DFT results

Q: What does HSE06 hybrid DFT give for huanzalaite (MgO<sub>4</sub>W)?
A: The calculated smallest direct gap is 5.04 eV, the calculated band gap including spin-orbit coupling is 4.95 eV, the volumetric mass density is 6.89 g/cm^3 and the E<sub>hull</sub> (compound itself excluded from the hull) is -83 meV atom⁻¹.
When MgO4W (P2/c) is measured, the optical gap is 4.17 eV (at an unstated temperature, by ultraviolet–visible spectroscopy, on a sample made by solid-state reaction), the band gap is 4.06 eV (wolframite, monoclinic) and the density is 6.89 g/cm³.

Task: estimate the r2SCAN+rVV10 result for Cu3TaTe2Se2 (Cmm2).
Answer: incompressibility 40 GPa

Task: estimate the r2SCAN+U result for CaCoOTe (No. 186).
Answer: calculated smallest direct gap 1.45 eV

Q: What does HSE06 hybrid DFT give for Mg3Ga2Se6 (C2)?
A: The calculated VBM–CBM gap is 2.83 eV.

Task: estimate the HSE06 hybrid DFT result for the V<sub>Se</sub> (q = 0) defect in CdMg<sub>2</sub>Se<sub>4</sub>Zn (No. 121) (Se-rich growth conditions).
Answer: E<sub>f</sub> 3.67 eV

Q: What does r2SCAN meta-GGA give for MAX-phase GaNTi<sub>2</sub>?
A: The area-averaged γ of the equilibrium crystal shape (ECS) is 2.008 J m-2, the proportion of the equilibrium particle surface occupied by the dominant facet type is 45 %, the ECS flatness is 1, the elongation of the equilibrium crystal shape is 1.41, the particle sphericity from the Wulff construction is 0.93 and the energy of formation for a particle 5 nanometres in size is -1.117 eV atom⁻¹.

Q: What does r2SCAN meta-GGA give for CaGeLi<sub>2</sub>Se<sub>4</sub> (No. 121)?
A: The shear modulus is 18 GPa and the modulus of elasticity is 47 GPa.

Q: What does r2SCAN meta-GGA give for a (103)-oriented surface of NbO<sub>6</sub>RuSr<sub>2</sub> (No. 87)?
A: The surface energy σ is 1.44 J m-2.

Q: What does HSE06+D3 give for Cd3ZnTe4 (P-43m)?
A: The cell volume per atom is 31.9 Å³/atom.

Q: What does r2SCAN meta-GGA give for BaSr2(AsO4)2 (R-3m)?
A: The hole self-trapping energy is 1.006 eV and the hole polaron level above the VBM is 2.81 eV.

Task: estimate the r2SCAN+rVV10 result for Ga<sub>2</sub>S<sub>3</sub> (No. 164).
Answer: formation energy from the elements -0.67 eV atom⁻¹
Measurements on Ga2S3 (Cc) find a formation enthalpy of -516 kJ/mol (298 K, thermochemical tables).

Q: What does r2SCAN+rVV10 give for the (110) surface of AgCd2GaS4 (Pmn21)?
A: The IP is 6.06 eV.

Q: What does r2SCAN meta-GGA give for a (120)-oriented surface of Mo<sub>5</sub>Nb<sub>6</sub>Os (No. 71)?
A: The surface energy σ is 3.03 J m-2.

Q: What does r2SCAN+rVV10 give for Ag<sub>3</sub>STe (No. 14)?
A: The formation energy from the elements is -0.06 eV atom⁻¹.

Q: What does r2SCAN+rVV10 give for GaSc<sub>2</sub>Te (No. 194) (remark: with most of the surface rearranged)?
A: The area fraction of {0001} facets in the Wulff shape is 0.8 %.

Q: What does r2SCAN meta-GGA give for Na2PdO2 (Immm)?
A: The shear modulus is 28 GPa and the modulus of elasticity is 75 GPa.